Computed values

Formula; Space group; Case; Theory; Remark; Result; lab value
In2BiSbS2; Cm; -2% uniaxial strain along [010]; vdW-DF3-opt1; -; "energy relative to the unstrained structure 1.771 meV atom⁻¹; tension-positive uniaxial stress -1.001 GPa"; -
FeB-type zirconium monogermanide; -; -; TM; -; DOS near EF (about ±0.4 eV) 0.320 states/eV per atom; -
ordered Sr0.5Ca0.5F; R-3m; -; DFT (PBEsol); without LO-TO splitting; highest phonon wavenumber at q = 0 (without LO–TO splitting) 314 cm^-1; -
Sc3AgGa2; P4/mmm; -; optB88-vdW; -; V/N 19.3 Å³ per atom; -
Hf2C; P-3m1; on the lattice of Ta2C; BEEF-vdW; -; "DOS near EF (about ±0.2 eV) 0.541 states/eV per atom; ⟨vF⟩ 3.569 10⁵ m/s"; -
BaScAgSe3; Cmcm; -; GAM; -; E_form -1.05 eV per atom; -
NbNi2In; Fm-3m; -; DFT (r2SCAN); -; V/N 14.5 Å³ per atom; -
CaCoS2O8; C2/m; -; DFT (PBEsol); -; "VRH shear modulus G 33.87 GPa; Hill-averaged Young's modulus 86.04 GPa; largest on-site spin moment 2.543 Bohr magnetons; Poisson's ratio from the Hill-averaged bulk and shear moduli 0.270; aggregate compressional wave velocity VP 5.718 km/s; polycrystalline transverse sound velocity 3.209 km/s"; -
LaIr2P2; I4/mmm; at 6 GPa; r²SCAN+rVV10; -; theoretical band-gap energy 0.00 eV; -
PtSeO4; I-4; -; DFT (PBEsol); -; "c44 21.88 GPa; Poisson's ratio from the Hill-averaged bulk and shear moduli 0.239; aggregate compressional wave velocity VP 3.745 km/s; polycrystalline transverse sound velocity 2.194 km/s; θD from the mean sound velocity 304.5 K"; -
Mg6ZnO7; R-3m; at 4 GPa; DFT (PBEsol); -; V/N 9.2 Å³ per atom; -
B1 lead(II) selenide; -; -3.6% uniaxial strain along [111], other dimensions held; DFT (LDA); -; "energy relative to the unstrained structure 9.806 meV atom⁻¹; tension-positive uniaxial stress -3.104 GPa"; -
mercuric selenide; R3m; -; PET-MAD-S 1.6 (machine-learned potential); without LO-TO splitting; highest phonon wavenumber at q = 0 (without LO–TO splitting) 175 cm^-1; HgSe (F-43m): highest zone-centre phonon = 132 cm⁻¹ (far-infrared reflectivity)
MgZnO2; Pmn21; +1.6% biaxial strain in the (001) plane; DFT (r2SCAN); -; "energy relative to the unstrained structure 2.514 meV atom⁻¹; ⟨σ∥⟩ (tension positive) 2.025 GPa"; -
stibnite-type bismuth trisulfide; -; -2.4% uniaxial strain along [001], other dimensions held; r²SCAN+D3(BJ)-ATM; -; "energy relative to the unstrained structure 3.225 meV atom⁻¹; tension-positive uniaxial stress -1.764 GPa"; -
CoAsO4; C2/m; -; r²SCAN+rVV10; doubtful; direction-averaged hole mass mh (harmonic mean) 4.018 m₀; -